Calculated properties

crystal  space group  system  measured  functional  remark  result
AlZrZn₂  Amm2, #38  -  -  PBEsol  -  volume per atom 17 Å³/atom
VIr₃  Pm3̄m, #221  uniaxial strain ε = +1.5% along [001]  unstrained VIr3 (Pm-3m): volume 13.83 Å³/atom (diffraction)  HSE06  -  volume per atom 14 Å³/atom
LaZn  R3̄m, #166  -  LaZn (Pm-3m): volume 26.37 Å³/atom (diffraction)  PBEsol  -  volume per atom 25 Å³/atom
TaMoCoPt  Pmmm  -  -  SCAN+rVV10  -  electronic density of states near the Fermi level (within about 0.2 eV) 0.455 states/eV per atom; average vF 6.104 10⁵ m/s
cotunnite (PbCl₂)  -  -  bulk modulus 34 GPa  PBEsol  -  bulk modulus 28 GPa
YRh₃Al₂  P6/mmm, #191  -  -  PBEsol  -  product of resistivity and electron mean free path in the ab plane 26.26 10⁻¹⁶ Ω m²; out-of-plane (c-axis) ρλ product 5.880 10⁻¹⁶ Ω m²; polycrystalline Poisson's ratio ν (Hill average) 0.276; longitudinal wave velocity of the polycrystalline aggregate 5.968 km s⁻¹; transverse sound velocity vt of the polycrystalline aggregate 3.321 km s⁻¹; θD from the mean sound velocity 432.6 K
Ca2OTe  I-42d  -  -  r2SCAN  -  electron band mass 0.28 m_e
YSc2Pd3  P4/mmm  -  -  PBEsol  without LO-TO splitting  top zone-centre optical mode 257 1/cm
InGa₂P₂As  P1, #1  -  -  PBEsol  -  highest zone-center phonon frequency of the computed cell 358.1 1/cm; excess enthalpy over a mechanical mixture of C222 Ga₃P₂As and C222 In₃P₂As 13.90 meV atom⁻¹; hole effective mass (harmonic mean over directions) 0.146 m_e
InLaTe2  R3m  -  -  PBEsol  -  bulk modulus 30 GPa
SiGe3O8  C2/m  -  -  r2SCANh  -  theoretical band gap 4.2 eV
ordered In₀.₃₇₅Ga₀.₃₇₅Al₀.₂₅N  R3m, #160  -  -  PBEsol  -  volume per atom 13 Å³/atom